| Compound | Space group | Case | observed | Functional | Remark | Result |
|---|---|---|---|---|---|---|
| SnGa₄S₇ | #7 | biaxially strained by +2% in the (001) plane, cell otherwise fixed | unstrained SnGa4S7 (Pc): band gap 3.1 eV | GLLB-SC | - | theoretical bandgap energy 3.40 eV |
| Ga₂TeSe | #164 | ordering with P3̄m1 symmetry, 17% of pairs unlike | - | HSE06+D3 | - | density 5.131 g/cm3; average distance from each atom to its closest neighbor 2.506 Å; a-axis lattice constant 3.922 Å; unit-cell parameter c 33.62 Å |
| Cr₃Au | #223 | in the V₃Au lattice | - | PBEsol+SOC | - | magnetic moment per atom 0.00 μ_B/atom |
| BaCa₂NP | #123 | pressurized to 1.5 GPa | - | HSE12s | - | volume per atom 23.9 Å^3/atom |
| SrNiGa₂ | #63 | - | - | SevenNet-l3i5 (machine-learned potential) | - | bulk modulus B 54 GPa |
| PbMg2Se2Te | Immm | +2.25% uniaxial strain along [001], other dimensions held | - | r2SCAN | - | theoretical bandgap energy 0.94 eV |
| TaV₃Pd₄ | #2 | - | - | PET-OMAD-S (machine-learned potential) | - | E_form -0.24 eV/atom |
| AgCu₄PtSn₂ | #25 | - | - | PET-OMat-S (machine-learned potential) | - | lowest zone-center optical phonon frequency (negative if imaginary) 69.42 cm-1 |
| GaPdMn₂N | #123 | - | - | PBEsol | not the ground state | volume per atom 12.0 Å^3/atom |
| MgMnSe₂ | #123 | pressurized to 5 GPa | - | r2SCAN | not the ground state | mean density of states in a window of roughly ±0.4 eV centred on EF 0.059 states/eV per atom; spin polarization near the Fermi level 12.75 %; maximum site-projected spin moment 4.570 Bohr magnetons; orbital magnetic moment μL of the most magnetic species 0.005 Bohr magnetons |
| dinickel phosphide (Ni₂P) | #136 | - | Ni2P (P-62m): volume 11.17 Å³/atom (diffraction) | r2SCAN | - | volume per atom 13.6 Å^3/atom |
| Pt₄NiCu₃ | #123 | +3% strain along [100], no Poisson relaxation | - | r2SCAN | - | mean density of states in a window of roughly ±0.2 eV centred on EF 0.651 states/eV per atom; spin polarization near the Fermi level -32.84 %; maximum site-projected spin moment 1.141 Bohr magnetons; energy relative to the unstrained structure 10.46 meV per atom; axial stress under uniaxial loading (tensile positive) 8.202 GPa |
| PtCo₃ | #44 | - | - | LDA | - | theoretical bandgap energy 0.00 eV |
| NaO₂Br | #15 | - | - | DSH | - | theoretical direct band gap 5.099 eV |
| Hf5Si3 | P63/mcm | - | - | mBEEF | - | spectral reflectance at 589 nm 54.00 %; real part of the complex refractive index at 589 nm 3.618; imaginary refractive index (589 nm) 3.184; real part of the complex refractive index at 193 nm 2.261; imaginary refractive index (193 nm) 2.163 |
| Mg2CoSn | P63/mmc | +1% biaxial strain in the (0001) plane | - | PET-OMat-S (machine-learned potential) | - | volume per atom 18.6 Å^3/atom |